DFT results

LDA predicts that KNbO3 (Amm2) has a volume of 12.5 Å3/atom. When it is measured, the volume is 12.94 Å³/atom (diffraction).
SevenNet-l3i5 (machine-learned potential) gives CsRbHfCl6 (F-43m) an arithmetic mean of the Voigt and Reuss shear moduli of 3.84 GPa, an isotropic Young's modulus in the Voigt–Reuss–Hill (VRH) scheme of 10.17 GPa, an elastic modulus C$_{11}$ of 13.52 GPa, an elastic modulus C$_{12}$ of 7.77 GPa, an elastic modulus C$_{44}$ of 4.65 GPa and a Poisson's ratio from the Hill-averaged bulk and shear moduli of 0.325.
SevenNet-0+D3(BJ) (machine-learned potential) gives orthorhombic SrCaZr$_{2}$O$_{6}$ (#44) a lowest zone-center optical phonon frequency (negative if imaginary) of -54.65 1/cm.
PBEsol predicts that C36 TiCo2 (P63/mmc) (+1% uniaxial strain along [0001]) has a mean density of states in a window of roughly ±0.4 eV centred on E$_{F}$ of 1.390 states/eV per atom, a spin polarization ratio near the Fermi energy of -10.20 %, a max. atomic spin moment m$_{s}$ of 0.399 μB, a strain-induced change in total energy of 1.229 meV atom⁻¹ and an axial stress under uniaxial loading (tensile positive) of 3.209 GPa.
HSE06 gives a sheet of InS (-1.2% uniaxial strain along a shortest lattice vector) a CBM depth below vacuum of 4.01 eV.
LAK predicts that Zn2PbSn (Pm) (+2% biaxial strain in the (001) plane) has a mean density of states in a window of roughly ±0.2 eV centred on E$_{F}$ of 0.363 states/eV per atom and an average v$_{F}$ of 11.56 10⁵ m/s.
PET-OMAD-S (machine-learned potential) predicts that Na3LiCl4 (P-43m) has a lowest zone-center optical phonon frequency (negative if imaginary) of 54.39 1/cm.
PBE gives rhombohedral HfTaV$_{4}$ (#166) ((11-20)-plane biaxial strain: -4.5%) a strain-induced change in total energy of 29.81 meV atom⁻¹ and an avg. in-plane stress (+ = tension) of -9.027 GPa.
revPBE gives orthorhombic KScPb$_{2}$O$_{6}$ (#38) (remark: doubtful) a mean density of states in a window of roughly ±0.2 eV centred on E$_{F}$ of 0.056 states/eV per atom.
PBE0@PBE predicts that monoclinic MgZn$_{3}$O$_{4}$ (#8) ((001)-plane biaxial strain: +3%) has a calculated bandgap of 3.51 eV. In experiments on MgZn3O4 (alloy, P63mc), the band gap is 3.83 eV (film, optical absorption).
revPBE predicts that tetragonal diplatinum silicide ((001)-plane biaxial strain: +1%) has a volume of 16.2 Å3/atom. Experiment gives unstrained Pt2Si (I4/mmm) a volume of 15.49 Å³/atom (diffraction).
PBE gives a freestanding sheet of WMoS$_{2}$Se$_{2}$ (uniaxial ε = +1.6% along the shortest lattice translation) a strain-induced change in total energy of 2.618 meV atom⁻¹ and an in-plane uniaxial stress (+ tensile, − compressive) of 1.802 N/m.
PBE gives tetragonal GeSnO$_{4}$ (#115) a volume of 11.1 Å3/atom.
r2SCAN gives trigonal Zr$_{2}$WMo$_{3}$N$_{6}$ (#156) ((11-20)-plane biaxial strain: -1%) a mean density of states in a window of roughly ±0.4 eV centred on E$_{F}$ of 0.369 states/eV per atom, a strain-induced change in total energy of 4.682 meV atom⁻¹ and an avg. in-plane stress (+ = tension) of -6.855 GPa.
PBEsol predicts that Ba2ZrTiO6 (Fm-3m) (+1.5% biaxial strain in the (001) plane, other dimensions held) (remark: without LO-TO splitting) has a highest Γ-point phonon frequency of 745 1/cm.
PBEsol predicts that hexagonal Sc$_{6}$VTe$_{2}$ (#189) has a volume of 21.9 Å3/atom.
HSE06@PBE predicts that trigonal AgInPCl (#156) ((10-10)-plane biaxial strain: +1.5%) has a calculated minimum vertical band gap of 1.384 eV.
PBEsol predicts that trigonal TaW$_{2}$Mo$_{3}$N$_{6}$ (#156) has a cell parameter a of 2.954 angstrom, a c-axis lattice parameter of 18.71 angstrom, a density ρ of 10.81 g/cm3, a mean NN distance of 1.970 angstrom, a min. Mo–1NN distance of 1.949 angstrom and a largest Mo–ligand distance in the first coordination shell of 2.047 angstrom.
PBE predicts that ZrTi3O8 (P-4m2) (at 16 GPa) has a conduction-band effective mass of 0.60 m_e.
LDA gives monoclinic Sr$_{2}$HfZrO$_{6}$ (#14) ((001)-plane biaxial strain: +2.4%) (remark: doubtful) a reciprocal of the direction-averaged inverse hole effective mass of 7.888 m_e.
rev-vdW-DF2 gives monoclinic ZrSn$_{2}$S$_{3}$Se$_{3}$ (#8) (remark: doubtful: the gap is so narrow that the bands may be inverted) a conduction-band effective mass of 0.73 m_e.
PET-OMAD-S (machine-learned potential) gives 312 MAX phase Ti$_{3}$C$_{2}$Ge (ε_[1-100] = -2%, uniaxial) a volume of 11.9 Å3/atom.
PBE gives a freestanding sheet of MoWTe$_{4}$ (in-plane strain: +0.75%, biaxial) a VBM depth below vacuum of 4.75 eV.
PET-OMat-S (machine-learned potential) predicts that hexagonal ReBC (#186) has a lowest zone-center optical phonon frequency (negative if imaginary) of 77.38 1/cm.
SevenNet-l3i5 (machine-learned potential) gives 2H-SiGe an arithmetic mean of the Voigt and Reuss shear moduli of 38.52 GPa, an isotropic Young's modulus in the Voigt–Reuss–Hill (VRH) scheme of 98.06 GPa, an elastic modulus C$_{11}$ of 127.3 GPa, an elastic modulus C$_{12}$ of 49.91 GPa, an elastic modulus C$_{13}$ of 39.59 GPa and an elastic modulus C$_{33}$ of 135.0 GPa.
rev-vdW-DF2 predicts that tetragonal Fe$_{2}$SSe (#129) ((001)-plane biaxial strain: +3%) (remark: doubtful) has a mean density of states in a window of roughly ±0.2 eV centred on E$_{F}$ of 0.632 states/eV per atom, a strain-induced change in total energy of 17.09 meV atom⁻¹ and an avg. in-plane stress (+ = tension) of 5.176 GPa.
MACE-MPA-0 (machine-learned potential) predicts that AgCuAl2 (P3m1) (remark: without LO-TO splitting) has a highest Γ-point phonon frequency of 285 1/cm.
PBEsol gives tetragonal TiBrCl (#129) (remark: doubtful: it includes the strain energy of another functional's geometry) a heat of formation of -1.07 eV/atom.
PBE0@PBE predicts that Ge3Si (R3m) has a calculated bandgap of 1.50 eV.
r2SCAN predicts that Heusler LaCu$_{2}$In has a mean density of states in a window of roughly ±0.2 eV centred on E$_{F}$ of 0.366 states/eV per atom and an average v$_{F}$ of 5.865 10⁵ m/s.
revPBE gives cubic Li$_{8}$Se$_{3}$O (#221) (using the Li$_{8}$S$_{3}$O cell parameters) a conduction-band effective mass of 0.44 m_e.
HSE06@PBE gives cubic Cs$_{4}$SnS$_{4}$ (#215) (ε_[110] = +1.5%, uniaxial) a calculated minimum vertical band gap of 3.183 eV.